r2SCAN meta-GGA run on MgHgZn2O4 (P3m1), (11-20) face, 5.0 Å slab finished: VBM depth below vacuum = 5.9 eV
r2SCAN meta-GGA run on tantalum diarsenide (C2/m) finished: min. internuclear distance = 2.434 Å
DFT (PBEsol) run on PtNi4Al5 (P4/mmm) finished: density of states N(E) averaged over approximately E_F ± 0.2 eV = 0.413 states/eV per atom, G_H = 68.78 GPa, Hill-averaged Young's modulus = 182.9 GPa, second-order elastic constant C11 = 221.4 GPa, second-order elastic constant C12 = 149.1 GPa, second-order elastic constant C13 = 162.3 GPa [expt.: PtNi4Al5 (alloy, Pm-3m): Young's modulus = 184 GPa (scanning acoustic microscopy and depth-sensing indentation)]
GFN1-xTB (tight binding) run on GaAlPAs (Cm) finished: volume per atom = 22 Å³/atom
DFT (PBEsol) run on GaAl2P3 (P3m1), (11-20) face, 5.8 Å slab finished: calculated band gap = 0.4 eV
DFT-LDA run on ZrSnSe4 (P2/m) finished: density of states N(E) averaged over approximately E_F ± 0.2 eV = 0.265 states/eV per atom
revPBE run on CdSnF6 (R-3), Cd_Sn (q = 0), 32-atom supercell at +1.2% (0001) epitaxial strain (remark: doubtful) finished: total magnetic moment per cell = 1.997 Bohr magnetons
r2SCAN+D3(BJ)-ATM run on ordered In2S2.5Se0.5 (C2), Se_S (q = 0) (site 1 of 3), supercell of 40 atoms (remark: doubtful: the k-points may have missed a band edge, or a crossing of bands) finished: calculated largest E_g near the Fermi energy = 0.857 eV, calculated highest occupied to lowest unoccupied eigenvalue gap = 0.857 eV
DFT-LDA run on ordered Cs0.5K0.5Cl (C2/m) finished: calculated band gap = 4.6 eV
SevenNet-l3i5 (machine-learned potential) run on stishovite (silicon(IV) oxide), (100) face, 10.6 Å slab finished: γ_surf = 1.0 J m⁻² [expt.: SiO2 (amorphous, fused silica): mean surface energy = 0.3 J/m² (approximate, solid-vapour)]
DFT (PBE) run on ordered Mg0.5Zn0.5Te (P-4m2) finished: volume per atom = 32 Å³/atom
EAM (force field) run on Fe4Co (C2/m), (100) surface, 10.4 Å film finished: γ_surf = 1.7 J m⁻²
DFT (PBE) run on hafnium(IV) carbide (I4/mmm), at a (001) biaxial strain of -0.8% finished: density of states N(E) averaged over approximately E_F ± 0.4 eV = 0.139 states/eV per atom
DFT-LDA run on metallic silver (Fm-3m), (001) face, 8.1 Å slab (remark: doubtful: it includes the strain energy of another functional's geometry) finished: γ_surf = 1.3 J m⁻² [expt.: Ag (Fm-3m): mean surface energy = 1.14 J/m² (crystal-vapour)]
optB88-vdW run on In2AlAs3 (I-4m2), Vac_Al (q = 0), 30-atom supercell, elemental reference states (remark: doubtful: it includes the strain energy of another functional's geometry) finished: formation enthalpy = 3.7 eV
DFT (PBEsol) run on delta′-dititanium nitride (I4_1/amd) finished: length of lattice vector a = 4.106 Å, c = 8.770 Å [expt.: a = 4.14, c = 8.805 Å (α, tetragonal)]